{"formula": "GeLa₂Ru", "sg": "Amm2", "xc": "PBEsol+DMFT", "calculated bandgap [eV]": 0.00}
{"formula": "BaRh2Sn", "sg": "R-3m", "case": "-1.5% uniaxial strain along [0001]", "xc": "DFT-HSE06", "calculated bandgap [eV]": 0.00}
{"formula": "Al₇As₃Bi₂P₂", "sg": "R3m", "xc": "DFT-HSE06", "calculated bandgap [eV]": 0.39}
{"formula": "Pd2InGa", "sg": "Fm-3m", "case": "on the lattice of Pd2InAl", "xc": "DFT-HSE06", "calculated bandgap [eV]": 0.00}
{"formula": "Pt₈Zr", "sg": "I4/mmm", "case": "using the WPt₈ cell parameters", "xc": "DFT-HSE06", "calculated bandgap [eV]": 0.00}
{"formula": "Sn6SiO8", "sg": "F-43m", "case": "at 5 GPa", "xc": "r2SCAN+rVV10", "calculated bandgap [eV]": 1.15}
{"formula": "HfIn₆", "sg": "Fm3̄m", "xc": "DFT-HSE06", "calculated bandgap [eV]": 0.00}
{"formula": "AgCl₃Sn", "sg": "P1", "xc": "ωB97X", "calculated bandgap [eV]": 8.15}
{"formula": "NaS", "sg": "Immm", "xc": "DFT-PBEsol", "calculated bandgap [eV]": 0.82}
{"formula": "scheelite CaO₄W", "case": "uniaxially strained by -1% along [001]", "xc": "DFT-HSE06", "calculated bandgap [eV]": 5.82}
{"formula": "B3 MgTe", "xc": "DFT-HSE06", "calculated bandgap [eV]": 3.27, "experiment": "band gap = 3.6 eV"}
{"formula": "ordered Cs₀.₅K₁.₅Te", "sg": "P4̄m2", "case": "using the CsK₃Se₂ cell parameters", "xc": "DFT-r2SCAN", "calculated bandgap [eV]": 2.50}
{"formula": "InAlAsBi", "sg": "P-4m2", "case": "on the lattice of InAlAsSb", "xc": "DFT-HSE06", "calculated bandgap [eV]": 0.21}
{"formula": "B₄Ca₂NOZn₄", "sg": "Cmmm", "case": "using the Ca₂Co₄B₄ON cell parameters", "xc": "DFT-HSE06", "calculated bandgap [eV]": 0.00}
{"formula": "Rb2Na2MgZn3As4", "sg": "Fmm2", "xc": "rev-vdW-DF2", "remark": "doubtful: the gap is so narrow that the bands may be crossed or inverted", "calculated bandgap [eV]": 0.11}
{"formula": "AsCdGaS", "sg": "R3m", "case": "-2% biaxial strain parallel to (0001)", "xc": "evGW0@PBEsol", "calculated bandgap [eV]": 1.43}
{"formula": "Al₂CuTi", "sg": "Fm3̄m", "xc": "DFT-HSE06", "calculated bandgap [eV]": 0.00}
{"formula": "Br₆GeRbSb", "sg": "P312", "case": "uniaxially strained by +1% along [0001]", "xc": "optB88-vdW", "remark": "doubtful: it relaxed to a cell whose proportions differ from the given one's by over 8%", "calculated bandgap [eV]": 2.54}
{"formula": "wurtzite BeS", "sg": "P6₃mc", "xc": "SCAN0", "calculated bandgap [eV]": 5.56, "experiment": "BeS (F-43m): band gap = 5.5 eV"}
{"formula": "MgC2", "sg": "C2/m", "xc": "DFT-HSE06", "calculated bandgap [eV]": 3.64}
{"formula": "CdPb₂S₃", "sg": "Immm", "xc": "optB88-vdW", "calculated bandgap [eV]": 0.58}
{"formula": "GaPtRhZn", "sg": "Pmmm", "xc": "DFT-r2SCAN", "calculated bandgap [eV]": 0.00}
{"formula": "As₂AuBa₂Cu", "sg": "Amm2", "xc": "HSEsol", "calculated bandgap [eV]": 0.00}
{"formula": "ZnCd3SSe2Te", "sg": "Cm", "xc": "TASK", "calculated bandgap [eV]": 1.78}
{"formula": "AgAlO₄Zn₂", "sg": "I4̄2m", "xc": "DFT-PBEsol", "calculated bandgap [eV]": 0.22}
{"formula": "Ga₄HfSc₃Ta₄", "sg": "I4mm", "case": "[100] axis strained by -4.5%, remaining dimensions unchanged", "xc": "DFT-HSE06", "calculated bandgap [eV]": 0.00}
{"formula": "STi₂", "sg": "P6₃/mmc", "xc": "HSE12", "calculated bandgap [eV]": 0.00, "experiment": "STi2 (Pnnm): band gap = 0 eV (metallic, no gap)"}
{"formula": "MgZnHg4Se4Te2", "sg": "Cm", "case": "at 8 GPa", "xc": "DFT (LDA)", "calculated bandgap [eV]": 0.49}
{"formula": "LuNbO₄", "sg": "C2/m", "xc": "DFT-HSE06", "calculated bandgap [eV]": 4.90}
{"formula": "Hf₃S₃Se₂Te", "sg": "P3m1", "xc": "HSE06+D3(BJ)", "calculated bandgap [eV]": 0.00}
{"formula": "MgSnN2", "sg": "I-42d", "xc": "DFT-HSE06", "calculated bandgap [eV]": 2.19, "experiment": "MgSnN2 (alloy, Fm-3m): band gap = 2.3 eV"}
{"formula": "Be₂Hg₂SSe₃", "sg": "Pm", "xc": "HISS", "calculated bandgap [eV]": 1.79}